DFT results

When rhombohedral GaAl2B2N5 in R3m (-0.75% biaxial strain in the (0001) plane) is calculated with PET-OMat-S (machine-learned potential), the energy relative to the unstrained cell is 1.720 meV/atom and the mean in-plane stress, positive in tension is -3.997 GPa.

We ran r2SCAN+rVV10 on AgCu2AlO4 in I-42m and found that its formation energy is -1.34 eV/atom.

When tetragonal Ti3Zn in I4/mmm is calculated with MS2 (remark: doubtful: it includes the strain energy of another functional's geometry), the formation energy is -0.10 eV/atom.

We ran PET-MAD-S 1.6 (machine-learned potential) on chalcopyrite magnesium silicon nitride in I-42d (remark: without LO-TO splitting) and found that its highest zone-center phonon frequency is 879 cm-1. Experimentally, MgSiN2 (wurtzite-derived orthorhombic, Pna21) has a highest zone-centre phonon of 1026 cm⁻¹ (powder, Raman).

We ran TASK on rhombohedral GaAlAsN in R3m and found that its density of states within about 0.2 eV of the Fermi level is 0.061 states/eV per atom.

We ran EAM (force field) on Zr4CoAg in P4/mmm (remark: without LO-TO splitting) and found that its highest zone-center phonon frequency is 213 cm-1.

When cubic MgPdAgIn in F-43m is calculated with r²SCAN, the volume is 17.6 Å³/atom.

We ran mBEEF on cubic Ti3AlB in Pm-3m and found that its formation energy is -0.40 eV/atom.